MnSe (space group I-4m2, #119), biaxial ε∥ = -1%, (110) plane by MACE-MPA-0 (machine-learned potential) → cell volume per atom 26.6 A^3/atom [expt.: unstrained MnSe (P63mc): volume = 24.70 Å³/atom (diffraction)]
Ba3ZrTi2O9 (space group P4mm, #99), under 15 GPa by PBEsol → cell volume per atom 12.3 A^3/atom